DFT results

compound; symmetry; system; functional; remark; result; experimental value
CMo2; P-3m1; -; MS2; doubtful: it includes the strain energy of another functional's geometry; formation energy per atom -0.01 eV/atom; CMo2 (phase not stated): formation enthalpy = -10.9 kcal/mol (298 K)
MgYAu2Zn2; P-3m1; -; SevenNet-l3i5 (machine-learned potential); -; formation energy per atom -0.57 eV/atom; -
indium(III) antimonide (InSb); P4/nmm; -; hybrid DFT (HSE06); -; calculated bandgap 0.00 eV; InSb (sphalerite, F-43m): band gap = 0.18 eV (at Γ)
ω-molybdenum; -; -; vdW-DF3-opt1; -; electronic density of states near the Fermi level (within about 0.4 eV) 1.169 states/eV per atom; -
TaNbFe4Pt2; P4/mmm; 1 + 1 superlattice; DFT (PBEsol); -; calculated bandgap 0.00 eV; -
strontium peroxide (SrO2); C2/c; -; rSCAN; doubtful: it includes the strain energy of another functional's geometry; formation energy per atom -2.08 eV/atom; SrO2 (I4/mmm): formation enthalpy = -156.4 kcal/mol (single crystal, 298 K)
Ti2Ru3BiSb; R3m; 1/1 superlattice; GLLB-SC; doubtful; me* 0.84 m_e; -
SnSeS; Pc; 2/2 superlattice; mBJ; -; me* 0.53 m_e; -
Mn2FeIr2CoGa2; P-4m2; -; DFT (PBEsol); -; net magnetization 0.89 Bohr magnetons per atom; -
Hf2Nb2C2SeS; P3m1; 2/2 superlattice; DFT (r2SCAN); -; electronic density of states near the Fermi level (within about 0.4 eV) 0.330 states/eV per atom; -
Fe2CuCo2NiGa2; P-4m2; -; DFT (PBEsol); -; mean atomic volume 11.4 Å3/atom; -
Ni2SnTe2; -; 2D slab, parallel bilayer, Te-on-Te stacking; PBEsol+DMFT; -; "largest persistent d-electron local moment in the paramagnet 0.051 μ_B; max. d-shell μ_inst 0.975 μ_B; QP mass enhancement 1.171"; -
1T-palladium diselenide; -; -; HSEsol; -; electronic density of states near the Fermi level (within about 0.4 eV) 0.293 states/eV per atom; -
Zr2MoWSe8; Pm; 1/1 superlattice; r2SCAN+rVV10; -; electronic density of states near the Fermi level (within about 0.4 eV) 0.497 states/eV per atom; -
FeRuSi4; Pmma; 2 + 2 superlattice; DFT (PBEsol); -; mean atomic volume 13.2 Å3/atom; -
AuAlZn; P4/mmm; 4/4 superlattice; SevenNet-0 (machine-learned potential); -; mean atomic volume 18.8 Å3/atom; -
Ag2SiSTe2; Cmc21; -; B3LYP; -; calculated bandgap 1.67 eV; -
Hf2Sn; I4/mmm; -; hybrid DFT (HSE06); -; electronic density of states near the Fermi level (within about 0.4 eV) 0.396 states/eV per atom; -
SrCaTi2O6; P4/mmm; 2/2 superlattice; DFT (r2SCAN); doubtful: two programs disagree under PBEsol; extinction coefficient at 193 nm 0.822; -
Cr2As; Fm-3m; -; DFT (r2SCAN); "not the ground state; doubtful"; local orbital moment on the most magnetic species -0.008 μ_B; -
2H-niobium disulphide; P63/mmc; -; HISS; -; calculated bandgap 0.00 eV; band gap = 0 eV (a metal, no gap)
Y2PdAl; Amm2; -; DFT (PBEsol); -; formation energy per atom -0.62 eV/atom; -
MgPb2SnSe2S2; Cm; 1/1 superlattice; HSE12; -; calculated bandgap 0.96 eV; -
HfZrTiAlN; Amm2; 1/1 superlattice; DFT (PBEsol); -; mean atomic volume 15.7 Å3/atom; -
WPd4; I4/m; -; BEEF-vdW; -; electronic density of states near the Fermi level (within about 0.4 eV) 0.725 states/eV per atom; -
LaCoGa2Bi; P4/mmm; -; DFT-LDA; -; formation energy per atom -0.46 eV/atom; -
CaAsH; R3m; -; DFT (PBEsol); -; "elastic stiffness constant C44 33.57 GPa; highest zone-center phonon frequency of the computed cell 1856 cm^-1; ν_VRH 0.253; polycrystalline P-wave velocity 4.667 km s⁻¹; transverse wave speed cT in a polycrystalline solid 2.682 km s⁻¹; Debye temperature ΘD from the average sound velocity 336.4 K"; -
Ag4Si2TeSSe4; Cm; 1/1 superlattice; hybrid DFT (HSE06); -; "average distance from S to its 4 nearest neighbors 2.457 Å; average distance from Te to its 4 nearest neighbors 2.681 Å"; -
MnSeTe; -; 2D slab, parallel bilayer, Se-on-Se stacking; hybrid DFT (HSE06); -; "electronic density of states near the Fermi level (within about 0.2 eV) 0.289 states/eV per atom; spin polarisation near the Fermi level 76.10 %; largest atomic spin magnetic moment 3.900 μ_B"; -
LiSmTeSe; R-3m; 2/2 superlattice; PET-OMat-S (machine-learned potential); -; "elastic stiffness constant C44 14.85 GPa; ν_VRH 0.272; polycrystalline P-wave velocity 3.298 km s⁻¹; transverse wave speed cT in a polycrystalline solid 1.845 km s⁻¹; Debye temperature ΘD from the average sound velocity 203.7 K"; -
MgVIrZn; F-43m; -; SevenNet-0 (machine-learned potential); -; formation energy per atom -0.23 eV/atom; -
In4TeS; Cm; 1/1 superlattice; PET-MAD-S 1.6 (machine-learned potential); -; incompressibility 33 GPa; -